Calculated properties

When arsenic replacing selenium (AsSe) (site 1 of 3) in ordered MoS₀.₅Se₁.₅ (P3m1, No. 156) (1 in 12) is calculated with MACE-MPA-0+D3(BJ) (machine-learned potential), the substitution energy E_sub is 1.24 eV. When barium replacing potassium (BaK) in perovskite KTaO₃ (25% Ba) is calculated with PBEsol, the a-axis length is 4.012 Å, the average distance from the dopant site to its 12 nearest neighbors is 2.819 Å and the volume change per atom is 1.877 %. We ran LDA on Sc₂OSSe (P6₃mc, No. 186) and found that its orientationally averaged effective hole mass (harmonic average) is 0.417 m₀. When a sheet of BVCGe (R3m) (3 layers) is calculated with PBE+D3(BJ), the mean nearest-neighbour distance is 1.955 Å, the geometric thickness (center to center of the outermost atoms) is 18.84 Å and the average interlayer distance d is 7.302 Å. When a neutral phosphorus vacancy (VP) (site 2 of 2) in B₄NP₃ (Pmm2, No. 25) (32-atom cell, from the pure elements) is calculated with SevenNet-0 (machine-learned potential), the E_f is 2.93 eV. When a free-standing 2D crystal of WSSe (P3̄m1, No. 164) (3 layers) is calculated with PBE+D3(BJ), the cleaving energy is 0.60 J m-2. When a free-standing 2D crystal of 3R-WS₂ (R3m, No. 160) (1 layer) is calculated with SCAN, the E_vac − E_VBM is 5.92 eV. In experiments on WS2 (R3m), the ionisation energy is 5.74 eV (film, 1 layer). We ran r2SCAN on the (110) surface of MnAu4 (I4/m) (4.6 Å film) and found that its net magnetization is 0.90 μ_B/atom. When the (110) face of Sn (Ia3̄, No. 206) (11.2 Å film, hydrogen-capped) is calculated with PBEsol, the centre-to-centre vertical distance between the film's highest and lowest atoms other than hydrogen is 10.76 Å and the shortest distance between non-H atoms is 2.786 Å. We ran PBEsol on a free-standing 2D crystal of PtSe₂ (platinum selenide) and found that its electron affinity is 4.34 eV. When the (010) surface of monoclinic KO3Cl (P21/m) (5.6 Å film) is calculated with BLYP, the electron affinity is 1.23 eV. When magnesium replacing cobalt (MgCo) in Li₂Co₃NbO₈ (lithium cobalt niobium oxide) (R3̄m, No. 166) (1 in 6) is calculated with PBE, the calculated largest gap near E_F is 0.607 eV and the calculated E_LUMO − E_HOMO is 0.000 eV. When a sheet of SnPtSe4 (P2/m) (1 layer) is calculated with PBE+D3(BJ), the ΔH_f is -0.26 eV per atom. We ran PET-OMat-S (machine-learned potential) on a neutral Te vacancy in antifluorite Rb2Te (Fm-3m) (24-atom cell, Te-rich) and found that its E_f is 3.68 eV. When gallium replacing zinc (GaZn) in PdZnAl₄ intermetallic (R3̄m, No. 166) (1 in 4) is calculated with PBEsol, the a-axis length is 4.169 Å, the unit cell dimension c is 20.63 Å, the average distance from the dopant site to its 8 nearest neighbors is 2.635 Å and the volume change per atom is 0.795 %. We ran LDA on a neutral interstitial fluorine atom (Fᵢ) in VS₂ (vanadium sulfide) (P6₃/mmc, No. 194) (24-atom cell, S-rich) (remark: doubtful: it includes the strain energy of another functional's geometry) and found that its E_f is -1.88 eV.